{"formula": "ZrSnS4", "sg": "P2/m", "case": "+2% uniaxial deformation along [001]", "xc": "PBE+D3(BJ)", "volume [Å³ per atom]": 22.5}
{"formula": "GaAlAs2", "sg": "P3m1", "case": "-0.8% equibiaxial strain in (0001)", "xc": "PBE+D3(BJ)", "volume [Å³ per atom]": 22.6}
{"formula": "Cu3Au-type PdCu3", "experimental value": "volume 12.56 Å³/atom (diffraction)", "xc": "MEAM (force field)", "volume [Å³ per atom]": 12.0}
{"formula": "Li2TaNbO6", "sg": "R-3", "case": "-2.4% biaxial strain in the (0001) plane", "xc": "MACE-MPA-0 (machine-learned potential)", "volume [Å³ per atom]": 10.7}
{"formula": "CoPd", "sg": "R-3m", "case": "+1.5% uniaxial deformation along [0001]", "xc": "PET-OMat-S (machine-learned potential)", "volume [Å³ per atom]": 13.5}
{"formula": "SnSi3CGe3", "sg": "Cm", "case": "+2.4% uniaxial deformation along [001]", "xc": "r2SCAN+rVV10", "volume [Å³ per atom]": 19.9}
{"formula": "CuAl4", "sg": "I4/mmm", "xc": "EAM (force field)", "volume [Å³ per atom]": 15.8}
{"formula": "HfWO5", "sg": "Pm", "xc": "PET-OMat-S (machine-learned potential)", "volume [Å³ per atom]": 14.3}